DFT results

When HgCd4SSe4 (R3m, rhombohedral) is calculated with HSE06 hybrid DFT, the volume is 28.4 Å³/atom.
When BaZnBiH (P3m1) is calculated with MACE-MPA-0 (machine-learned potential), the volume is 25.2 Å³/atom.
We ran DFT (PBEsol) on Mg2SSe (P-4m2, tetragonal) (uniaxial [001] strain of +2.4%) and found that its volume is 24.4 Å³/atom.
When BaTaNbO6 (Cm, monoclinic) is calculated with r2SCAN meta-GGA, the volume is 15.7 Å³/atom.
We ran DFT (PBEsol) on LiNi2P2 (Fmmm, orthorhombic) and found that its volume is 12.6 Å³/atom. Experiment gives LiNi2P2 (I4/mmm) a volume of 13.04 Å³/atom (diffraction).
When MgCd2S3 (P-3m1, trigonal) is calculated with r2SCAN+D3(BJ), the volume is 19.1 Å³/atom.
When SiSn (Pmm2) is calculated with PET-MAD-S 1.6 (machine-learned potential), the volume is 27.2 Å³/atom.
We ran r2SCAN-L on Ti3Rh (Fm-3m, cubic) (remark: not the ground state; doubtful: the cells may be in different spin or electronic states, so their differences needn't come from the stated change) and found that its volume is 16.0 Å³/atom.
When TlHfS2Cl (P2_1/m, monoclinic) (uniaxial [010] strain of -1.5%) is calculated with r2SCAN meta-GGA, the volume is 26.5 Å³/atom.
We ran PET-OMat-S+D3(BJ) (machine-learned potential) on Cd4SeS2Te (Pm, monoclinic) and found that its volume is 28.3 Å³/atom.
We ran DFT-LDA on Na2LaBiTeS3 (Pm) (+1% uniaxial strain along [001]) and found that its volume is 25.6 Å³/atom.
When NaBaHgSb (F-43m, cubic) is calculated with PBEsol+D3, the volume is 30.6 Å³/atom.
We ran WC on BaCdO2 (P3121) and found that its volume is 19.4 Å³/atom. As measured, BaCdO2 (Pnma) has a volume of 16.86 Å³/atom (diffraction).
We ran HSE06 hybrid DFT on KBa2PO (P4/mmm, tetragonal) and found that its volume is 28.0 Å³/atom.
When La2Rh3Ni (R-3m, rhombohedral) is calculated with r2SCAN meta-GGA, the volume is 18.0 Å³/atom.
When TiNb5N6 (P-62m, hexagonal) is calculated with HSEsol, the volume is 10.1 Å³/atom.